Task: estimate the PBE result for LiCaSb in P4/nmm.
Answer: magnetic moment 0.00 μB per atom

Task: estimate the r²SCAN+U result for orthorhombic TlFeO3 in #62.
Answer: density 8.94 g/cm³ and energy above competing phases 30 meV/atom

Q: What does r²SCAN+rVV10 give for trigonal boron oxyfluoride in #156?
A: The density is 3.20 g/cm³, the energy above competing phases is 124 meV/atom and the cohesive energy is 6.00 eV/atom.

Task: estimate the PBE result for HoB2 in P6/mmm.
Answer: volume 11.9 Å³ per atom
Experiment gives HoB2 (P6/mmm) a volume of 11.85 Å³/atom (diffraction).

Q: What does an independent-particle absorption spectrum with spin-orbit coupling (PBE, with HSE06's shift) give for cotunnite-type lead(II) fluoride (gap: HSE06, wavelength: 589, thickness: 500)?
A: The Abbe number with spin-orbit coupling is 29.9.

Q: What does DD-RSH-CAM with spin-orbit coupling give for cubic barium fluorosilicate in #216?
A: The calculated excess of the least direct gap over the band gap by DD-RSH-CAM is 0.00 eV.

Q: What does r2SCAN give for tetragonal Gd3Pt5Se in #139?
A: The bulk modulus is 119 GPa.

Task: estimate the r2SCAN result for rhombohedral WReBeC2 in #166.
Answer: shear modulus 269 GPa and Young's modulus 644 GPa